{"compound": "CuPt-ordered Ga0.5Al0.5As", "method": "DFT (PBEsol)", "volume per atom [A^3/atom]": 22.8}
{"compound": "(001) Hf2ZrC3 surface", "space_group": "Immm, No. 71", "system": "19.6-Å-thick slab", "method": "DFT (PBE)", "WF [eV]": 3.55}
{"compound": "Mn3CoB4", "space_group": "Pm, No. 6", "method": "SevenNet-0 (machine-learned potential)", "formation enthalpy [eV atom⁻¹]": -0.44}
{"compound": "chalcopyrite MgSiN2", "method": "PET-OMAD-S (machine-learned potential)", "volume per atom [A^3/atom]": 10.6}
{"compound": "(001) ordered Ge0.5Sn0.5O2 surface", "space_group": "P21/c, No. 14", "system": "7.7-Å-thick slab", "method": "r2SCAN+D3(BJ)-ATM", "IP [eV]": 7.60}
{"compound": "HfSn3S8", "space_group": "P-3m1, No. 164", "system": "freestanding sheet, thickness of 2 layers", "method": "MACE-MPA-0+D3(BJ) (machine-learned potential)", "energy of cleavage [J/m^2]": 0.39}
{"compound": "Ta2NbN3", "space_group": "P3, No. 143", "system": "Mo_Nb center (3-fold site), sublattice concentration 1/6", "method": "DFT (r2SCAN)", "electronic density of states near the Fermi level (within about 0.4 eV) [states/eV per atom]": 0.151}
{"compound": "InScCdO4", "space_group": "R3m, No. 160", "system": "Cl_O center (next to 3 Sc), sublattice concentration 1/16", "method": "DFT (PBEsol)", "lattice parameter along the a axis [Å]": 3.556, "unit-cell edge length c [Å]": 27.28, "average nearest-neighbor distance at the 3-coordinate dopant site [Å]": 2.339, "relative change in mean atomic volume [%]": 4.427}
{"compound": "Ag3Al4", "space_group": "C2/m, No. 12", "method": "EAM (force field)", "remark": "doubtful: it relaxed to a cell whose proportions differ from the given one's by over 8%", "incompressibility [GPa]": 104}
{"compound": "HfZrCN", "space_group": "R3m, No. 160", "system": "P_C center, sublattice concentration 1/7", "method": "DFT (PBE)", "remark": "doubtful: it includes the strain energy of another functional's geometry", "energy of substitution [eV]": 1.20}
{"compound": "(111) Fe surface", "space_group": "Fm-3m, No. 225", "system": "17.7-Å-thick slab", "method": "PW91", "remark": "doubtful", "electronic density of states near the Fermi level (within about 0.2 eV) [states/eV per atom]": 1.789}
{"compound": "MoReS2Te2", "space_group": "Imm2, No. 44", "system": "V_Re^{0} center, 24-atom host supercell", "method": "DFT (r2SCAN)", "electronic density of states near the Fermi level (within about 0.4 eV) [states/eV per atom]": 0.379}
{"compound": "WC-type NbN", "space_group": "P-6m2", "experiment": "a = 2.95, c = 2.772 Å (WC type, N-deficient, NbN0.80-NbN0.90); NbN (fcc, Fm-3m): density = 8.47 g/cm³", "method": "DFT (PBEsol)", "lattice parameter along the a axis [Å]": 2.935, "unit-cell edge length c [Å]": 2.857, "crystal density [g/cc]": 8.327, "nearest-neighbor distance averaged over all atoms [Å]": 2.217, "shortest interatomic distance [Å]": 2.217}
{"compound": "CoNiIn2", "space_group": "P4/mmm, No. 123", "system": "Al_Ni center, x_Al = 25%", "method": "DFT-LDA", "electronic density of states near the Fermi level (within about 0.4 eV) [states/eV per atom]": 0.645, "net spin magnetisation per cell [μB]": 0.000, "maximum local spin moment [μB]": 0.000, "spin polarisation near the Fermi level [%]": -3.77}
{"compound": "TiRuO4", "space_group": "P-421m, No. 113", "system": "V_O^{0} center (next to 1 Ru and 2 Ti), 24-atom host supercell", "method": "DFT (r2SCAN)", "electronic density of states near the Fermi level (within about 0.4 eV) [states/eV per atom]": 0.410}
{"compound": "ordered In0.75Ga0.25P", "space_group": "Amm2, No. 38", "system": "at a (001) biaxial strain of -0.75%", "method": "DFT (PBEsol)", "lattice parameter along the a axis [Å]": 4.048, "unit-cell parameter b [Å]": 8.100, "unit-cell edge length c [Å]": 11.64}
{"compound": "CaTi2O5", "space_group": "Pmmn, No. 59", "method": "HSEsol", "calculated smallest direct gap [eV]": 4.735}
{"compound": "Rb3NbO8", "space_group": "I-42m", "experiment": "a = 7.061, c = 8.063 Å (single crystal, single-crystal X-ray diffraction)", "method": "DFT (PBE)", "lattice parameter along the a axis [Å]": 7.176, "unit-cell edge length c [Å]": 8.268}
{"compound": "Sn2GeSeTe2", "space_group": "P3m1, No. 156", "method": "PET-OMAD-S (machine-learned potential)", "arithmetic mean of the Voigt and Reuss shear moduli [GPa]": 20.90, "Hill Young's modulus EH [GPa]": 52.96, "C11 [GPa]": 71.74, "C12 [GPa]": 20.01, "C13 [GPa]": 27.93, "C33 [GPa]": 49.05}
{"compound": "wurtzite CdTe", "space_group": "P63mc, No. 186", "experiment": "CdTe (F-43m): formation enthalpy = -92.5 kJ/mol (single crystal, 298 K)", "method": "PET-OMAD-S (machine-learned potential)", "formation enthalpy [eV atom⁻¹]": -0.38}
{"compound": "rock-salt NaCl", "space_group": "Fm-3m", "experiment": "band gap = 8.6 eV (298 K)", "method": "HSE06@PBE", "calculated widest DOS gap near the Fermi level EF [eV]": 6.493, "calculated ε(lowest unoccupied) − ε(highest occupied) [eV]": 6.493}
{"compound": "Hf2Ga", "space_group": "I4/mcm, No. 140", "method": "DFT (PBE)", "electronic density of states near the Fermi level (within about 0.4 eV) [states/eV per atom]": 0.923}
{"compound": "AuAg2", "space_group": "P-3m1", "system": "(0001) surface, 21.7 Å film", "method": "DFT (r2SCAN)", "electronic density of states near the Fermi level (within about 0.2 eV) [states/eV per atom]": 0.283}
{"compound": "(100) PtNiGeSi surface", "space_group": "Pmn21, No. 31", "system": "7.0-Å-thick slab", "method": "DFT (PBE)", "electronic density of states near the Fermi level (within about 0.2 eV) [states/eV per atom]": 0.465}